Simulation summary

Within DFT-r2SCAN, SnSi5C6 (Cm) (+2.4% biaxial strain parallel to (001)) is found to have a reciprocal of the direction-averaged inverse hole effective mass of 0.572 m_0.
Within DFT (LDA), ZnGaInO4 (R3m) (+2.4% biaxial strain parallel to (0001)) is found to have a computed bandgap energy of 1.15 eV. Experimentally, unstrained ZnGaInO4 (R-3m) has a band gap of 3.27 eV (powder, optical gap).